First-principles data

1. K$_{6}$Na$_{6}$Pt$_{6}$SbTe$_{11}$ (Cm): GGA-PBEsol largest spin moment on one atom 0.203 μB
2. Mn2As2O7 (C2/m), (110) surface, 5.2 Å film: r²SCAN (remark: not the ground state; doubtful: the result may have an error that comes from the set-up or the analysis) largest spin moment on one atom 4.304 μB
3. NbNi$_{3}$Se$_{4}$ (P$\bar{4}$3m): TM (remark: doubtful: the moment doesn't fit the electron count, so bands are partly filled on this k-mesh) largest spin moment on one atom 0.752 μB
4. W4ReS9Te (Cm): HSE06+D3(BJ) largest spin moment on one atom 0.712 μB
5. WV3Se8 (Cm), sheet, 2 layers: HSEsol largest spin moment on one atom 1.382 μB
6. F$_{6}$MoSr (R$\bar{3}$): r²SCAN largest spin moment on one atom 1.296 μB
7. BFO (BiFeO$_{3}$) (R$\bar{3}$c): HSE largest spin moment on one atom 4.248 μB [experiment: BiFeO3 (R3c): ordered moment = 3.9 μB (for Fe, give or take 0.2, including the spin that spreads onto neighbouring oxygen, at 5 K, by inelastic neutron scattering, on a single crystal)]
8. KSe$_{6}$U$_{2}$ (Immm): HSE largest spin moment on one atom 1.911 μB
9. KPrS$_{2}$ (R$\bar{3}$m): HSE largest spin moment on one atom 1.893 μB
10. Mg$_{5}$Ni$_{3}$O$_{8}$ (R$\bar{3}$m): vdW-DF-C09 largest spin moment on one atom 1.528 μB
11. Mg16O4AsS11 (Cm): AM05 largest spin moment on one atom 0.327 μB
12. Cu$_{2}$MnS$_{4}$Si (I$\bar{4}$2m): LDA+U+SOC largest spin moment on one atom 4.485 μB, largest orbital moment on one atom, in size 0.004 μB [experiment: Cu2MnS4Si (Pmn21): ordered moment = 4.1 μB (for Mn, give or take 0.1, at 2 K, by neutron diffraction, on a powder)]
13. gadolinium titanate (Gd$_{2}$Ti$_{2}$O$_{7}$) (Fd$\bar{3}$m): vdW-DF2 largest spin moment on one atom 6.746 μB [experiment: ordered moment = 1.9 μB (pyrochlore, for Gd, 0.25 K, less ordered Gd sublattice (1/4 of sites), 4-k model, neutron diffraction)]
14. Cr$_{3}$GaHfSe$_{8}$ (R3m): r2SCAN+rVV10 largest spin moment on one atom 3.012 μB
15. BaCoO$_{8}$V$_{2}$ (P$\bar{3}$), (10$\bar{1}$0) surface plane, slab thickness = 8.9 Å: r²SCAN largest spin moment on one atom 3.155 μB
16. Co2P2O7 (P21/c): MS-PBEl (remark: not the ground state) largest spin moment on one atom 2.734 μB